BaRa<sub>3</sub>Pd<sub>2</sub>O<sub>6</sub> (C2, monoclinic) / PET-MAD-S 1.6 (machine-learned potential) (remark: doubtful: the cell and its end members may not have kept one structure) / formation energy referenced to the Immm phases of Ra<sub>2</sub>PdO<sub>3</sub> and Ba<sub>2</sub>PdO<sub>3</sub>: -14.95 meV atom⁻¹
LaIr (P6<sub>3</sub>/mmc, hexagonal) / MACE-MPA-0 (machine-learned potential) / volume per atom: 26 Å³/atom
Ta<sub>4</sub>Nb<sub>2</sub>C<sub>3</sub> (P3m1, trigonal) / PET-OMAD-S (machine-learned potential) / bulk elastic modulus: 217 GPa
TiCuAl<sub>6</sub> (P4/mmm, tetragonal) / HISS (remark: without LO-TO splitting) / maximum zone-center phonon frequency (no LO-TO splitting): 340 cm^-1
RbCa<sub>2</sub>Cl<sub>5</sub> (Immm, orthorhombic), pressurized to 1.5 GPa / HSE06 hybrid DFT / computed E<sub>g</sub>^dir: 6.341 eV
LiBaSeH (P4/nmm, tetragonal) / HSE06 hybrid DFT / computed band gap E<sub>g</sub>: 2.9 eV
Zr<sub>2</sub>MoAu (Fm-3m, cubic) / DFT (PBEsol) (remark: without LO-TO splitting) / maximum zone-center phonon frequency (no LO-TO splitting): 193 cm^-1
L12 TiPd<sub>3</sub> (Pm-3m, cubic), (111)-plane biaxial strain: +1.5%, cell clamped out of plane / AM05 (remark: doubtful: the average over energy may be far from the value at the Fermi level itself, and can even change the other way) / DOS within ~0.2 eV of E<sub>F</sub>: 0.665 states/eV per atom
HfZn<sub>2</sub> (P-3m1, trigonal) / HSE06 hybrid DFT / computed band gap E<sub>g</sub>: 0.0 eV; vs experiment: HfZn2 (cubic Laves, MgCu2 type, Fd-3m): band gap 0 eV (a metal, no gap)
Nb<sub>5</sub>Pd (Cmmm, orthorhombic), +1% biaxial strain parallel to (010) / HSE06 hybrid DFT / computed band gap E<sub>g</sub>: 0.0 eV
ordered In<sub>0.5</sub>Ga<sub>0.25</sub>Al<sub>0.25</sub>Sb<sub>0.25</sub>As<sub>0.75</sub> (P1, triclinic) / HSE06 hybrid DFT / highest zone-center phonon frequency of the computed cell: 345.4 cm^-1 / formation energy referenced to the I-4 phases of In<sub>2</sub>GaAlAs<sub>4</sub> and In<sub>2</sub>GaAlSb<sub>4</sub>: 16.09 meV atom⁻¹
Pb<sub>3</sub>HgSe<sub>2</sub>Te<sub>2</sub> (P3m1, trigonal) / HSE06 hybrid DFT / computed E<sub>g</sub>^dir: 1.231 eV / orientationally averaged effective hole mass (harmonic average): 0.513 mₑ
TaMoRhPt (Pmmm, orthorhombic) / HSE06 hybrid DFT / computed band gap E<sub>g</sub>: 0.0 eV
Be2SnSiAs4 (I-4), -1.6% biaxial strain in the (110) plane / HSE06 hybrid DFT / cell parameter along the c axis: 10.78 angstrom / density ρ: 4.832 g/cm³ / average distance from each atom to its closest neighbor: 2.288 angstrom / shortest bond length from Si to its first coordination sphere: 2.357 angstrom / longest Si–X distance (X = first-shell neighbor): 2.372 angstrom / strain along the (110) plane normal: 0.787 %
Sn<sub>2</sub>ZnSSe<sub>2</sub> (P3m1, trigonal) / DFT-LDA (remark: doubtful: the gap is so narrow that the bands may be crossed or inverted) / computed E<sub>g</sub>^dir: 0.367 eV
BaIn<sub>4</sub>GeSi<sub>2</sub> (P4/mmm, tetragonal) / PET-OMat-S (machine-learned potential) (remark: doubtful: it relaxed to a cell whose proportions differ from the given one's by over 8%; without LO-TO splitting) / maximum zone-center phonon frequency (no LO-TO splitting): 293 cm^-1
Ca<sub>2</sub>AlSi<sub>3</sub> (Imm2, orthorhombic) / DFT (PBEsol) / formation energy: -0.4 eV atom⁻¹
LuAl (Pm-3m, cubic), uniaxial strain ε = -1.6% along [001] / optB86b-vdW (remark: without LO-TO splitting) / maximum zone-center phonon frequency (no LO-TO splitting): 235 cm^-1
Y<sub>2</sub>GaTe (R-3m, rhombohedral), constrained to the La<sub>2</sub>GaTe lattice / DFT (PBEsol) / electrical resistivity at 300 K: 61 μΩ-cm
Bi<sub>2</sub>Sb<sub>4</sub>O<sub>8</sub>Te (P-1, triclinic) / r2SCAN meta-GGA / electron band mass: 0.66 mₑ
Zr<sub>2</sub>Co (I4/mcm, tetragonal) / PET-OMat-S (machine-learned potential) / formation energy: -0.3 eV atom⁻¹; vs experiment: formation enthalpy -79.19 kJ/mol (298 K, direct synthesis calorimetry)
Mn3Co (Pm-3m) / PBEsol+SOC (remark: doubtful) / computed band gap E<sub>g</sub>: 0.0 eV
thortveitite-type chromium(II) diphosphate / r2SCAN meta-GGA (remark: not the ground state) / lowest ω<sub>opt</sub>(Γ) (< 0 if imaginary): 61.18 cm^-1
Ba<sub>2</sub>AuP (Fm-3m, cubic) / vdW-DF2 / volume per atom: 34 Å³/atom